DFT results

DD-RSH-CAM predicts that OsSi2 (osmium disilicide) in Cmce, No. 64 has a calculated widest gap near the Fermi level of 1.130 eV and a calculated gap between filled and empty levels of 1.130 eV. Measurements on it find a band gap of 1.4 eV (thermal activation of high-temperature resistivity).
HSE predicts that substitutional S on the O site (S_O) (site 2 of 3) in Al4CO4 (aluminium tetraoxycarbide) in Cmc21, No. 36 (x_S = 12.5%) has a calculated widest gap near the Fermi level of 2.984 eV and a calculated gap between filled and empty levels of 2.984 eV.
MGGAC predicts that substitutional Pb on the Sr site (Pb_Sr) in Sr2AuBiO6 in C2/m, No. 12 (substituted fraction x = 1/10) has a calculated widest gap near the Fermi level of 1.677 eV and a calculated gap between filled and empty levels of 1.677 eV.
evGW0@r2SCAN gives MnCl2Br2 in P-1, No. 2 a calculated widest gap near the Fermi level of 2.030 eV and a calculated gap between filled and empty levels of 2.030 eV.